First-principles data

[r²SCAN+SOC] orthorhombic NbHf2C2N in Imm2: V/N = 11.8 Å³/atom
[DFT (LDA)] trigonal AlNiRh in P3m1: V/N = 12.6 Å³/atom
[SevenNet-l3i5 (machine-learned potential)] cubic PtRe3 in Pm-3m: V/N = 15.0 Å³/atom
[rVV10] triclinic C5H6N2O5 in P-1, biaxially strained by -1.2% in the (001) plane: V/N = 9.0 Å³/atom [experimental value: unstrained C5H6N2O5 (P-1): volume 9.51 Å³/atom (298 K, diffraction)]
[EAM (force field)] rhombohedral Al12NiCo3Ta8 in R-3m, under 2.5 GPa pressure (remark: doubtful: it relaxed to a cell whose proportions differ from the given one's by over 8%): V/N = 15.7 Å³/atom
[DFT-r2SCAN] orthorhombic IrCuMo4WTa in Pmm2, biaxially strained by +3% in the (010) plane: V/N = 16.0 Å³/atom
[DFT-PBEsol] rhombohedral Ni3Cu2Co2 in R3m: V/N = 10.6 Å³/atom
[rev-vdW-DF2] hexagonal tungsten ditelluride in P-6m2, biaxially strained by -1.5% in the (0001) plane: V/N = 25.5 Å³/atom